DFT results

compound  symmetry  system  functional  remark  result  expt.
rhombohedral Na$_{2}$ClBr  No. 166  neutral missing chlorine atom, 28-atom cell  DFT-PBE  -  total magnetic moment per cell 1 μB; maximum local spin moment 0.013 μB  -
monoclinic Pd$_{2}$Au$_{3}$Ag  No. 12  (100) face, 11.6 Å film  DFT (r2SCAN)  -  mean nearest-neighbour distance 2.831 Å; slab thickness between the outermost nuclei 9.455 Å; minimum atomic pair distance r$_{min}$ 2.801 Å  -
monoclinic Ag$_{2}$AlGaAs$_{2}$I$_{2}$  No. 5  (100) face, 6.1 Å film  HSE06@PBE  -  E$_{vac}$ − E$_{VBM}$ 5.17 eV  -
rhombohedral InGaAsSb  No. 160  (11$\bar{2}$0) face, 4.4 Å film  RPBE  -  conduction band minimum below the vacuum level 3.62 eV  -
tolbachite (CuCl2)  C2/m  sheet, 3 layers  LDA (VWN)  -  maximum local spin moment 0.000 μB  -
monoclinic Ag$_{2}$In$_{5}$  No. 12  (100) face, 10.0 Å film  DFT (r2SCAN)  doubtful: the cells may differ in a second way, such as a distortion that only some of them made, so their differences needn't come from the stated change  γ$_{surf}$ 0.43 J/m^2  -
Si-III  -  arsenic on a lattice site, 6.25% As  DFT (r2SCAN)  -  a-axis length 6.653 Å; average nearest-neighbor distance at the 4-coordinate dopant site 2.442 Å; relative change in mean atomic volume 0.381 %  -
orthorhombic Ti$_{3}$CoPd$_{2}$Ge$_{3}$  No. 38  (110) face, 7.1 Å film  DFT (r2SCAN)  -  near-Fermi-level density of states (DOS, window half-width ≈ 0.2 eV) 0.618 states/eV per atom  -
cubic Sc$_{2}$O$_{3}$  -  neutral native scandium interstitial, 40-atom cell  RPBE  doubtful  total magnetic moment per cell 1 μB  -
hexagonal Ti$_{3}$SeS$_{2}$  No. 187  -  GFN1-xTB (tight binding)  -  near-Fermi-level density of states (DOS, window half-width ≈ 0.4 eV) 2.718 states/eV per atom  -
orthorhombic GaAl$_{3}$N$_{4}$  No. 31  -  DFT-PBEsol  -  average volume per atom 10.7 Å³/atom  -
layered hexagonal AlN  -  (10$\bar{1}$0) face, 11.5 Å film  DFT-PBE  -  computed lowest direct bandgap 1.758 eV  AlN (F-43m): smallest direct gap 5.93 eV (film, spectroscopic ellipsometry)
IrGa3  P42/mnm  -  RPBE  -  near-Fermi-level density of states (DOS, window half-width ≈ 0.4 eV) 0.181 states/eV per atom  -
Mg5ZnGaAl3O12  Cm  -  MACE-MPA-0 (machine-learned potential)  -  average volume per atom 11.0 Å³/atom  -
hexagonal HfRe$_{2}$  No. 194  (10$\bar{1}$0) face, 13.6 Å film  DFT (r2SCAN)  -  near-Fermi-level density of states (DOS, window half-width ≈ 0.2 eV) 0.667 states/eV per atom  -
WGeSi  -  (100) film, about 8 Å thick, with C for the outermost Ge  DFT-PBEsol  -  near-Fermi-level density of states (DOS, window half-width ≈ 0.2 eV) 0.488 states/eV per atom  -
monoclinic TaNbN$_{2}$  No. 5  -  DFT-PBEsol  -  computed bandgap 0.47 eV  -
rhombohedral AlBNP  No. 160  neutral aluminum on the phosphorus site, 28-atom cell, from the pure elements  PET-OMat-S+D3(BJ) (machine-learned potential)  -  ΔE$_{f}$ 4.02 eV  -
tetragonal Ca$_{2}$CuO$_{2}$Cl$_{2}$  No. 139  -  DFT-PBE  -  formation enthalpy -2.17 eV per atom  -
D022 VAl$_{3}$  No. 139  (100) face, 9.4 Å film  DFT-PBEsol  -  work function φ 4.48 eV  -
MoAlB MAB phase  -  (001) face, 7.7 Å film  DFT (r2SCAN)  -  γ$_{surf}$ 2.96 J/m^2  -
monoclinic Zn$_{6}$S$_{2}$Se$_{3}$Te  No. 6  neutral missing sulfur atom (site 2 of 2), 24-atom cell, from the pure elements  DFT-PBEsol  -  ΔE$_{f}$ 3.69 eV  -
tungstenite (WS$_{2}$)  No. 194  nanosheet, 1 layer  DFT-PBE  -  computed lowest direct bandgap 1.899 eV  WS2 (P63/mmc): smallest direct gap 1.97 eV (roughly, as the A exciton's energy, at an unstated temperature, by spectroscopic ellipsometry, on exfoliated multilayer flakes)
tetragonal IrCoAl$_{2}$  No. 123  (110) face, 8.3 Å film  DFT-PBEsol  -  work function φ 5.05 eV  -